First-principles data

In3Al3P4As2 (space group P3m1), +1% biaxial strain in the (0001) plane by HSE06 -> volume 24 Å³ per atom
triclinic Cu3AgPb2Te6 (space group P1), +3% uniaxial deformation along [001] by PBEsol -> volume 30 Å³ per atom
trigonal IrNi3Ag6Al2 (space group P3m1) by PBEsol -> volume 14 Å³ per atom
orthorhombic BaCuZn2 (space group Cmcm) by PET-OMat-S (machine-learned potential) -> volume 23 Å³ per atom
orthorhombic KAsNb2O6 (space group Amm2), at 6 GPa by PBEsol -> volume 13 Å³ per atom
tetragonal FeNiAl2 (space group P4/mmm) by MS0 -> volume 12 Å³ per atom
monoclinic Y3GaSe2 (space group C2/m) by PBEsol (remark: doubtful: it relaxed to a cell whose proportions differ from the given one's by over 8%) -> volume 24 Å³ per atom
cubic SnSe (space group F-43m) by TM -> volume 37 Å³ per atom [expt.: SnSe (Fm-3m): volume = 27.27 Å³/atom (diffraction)]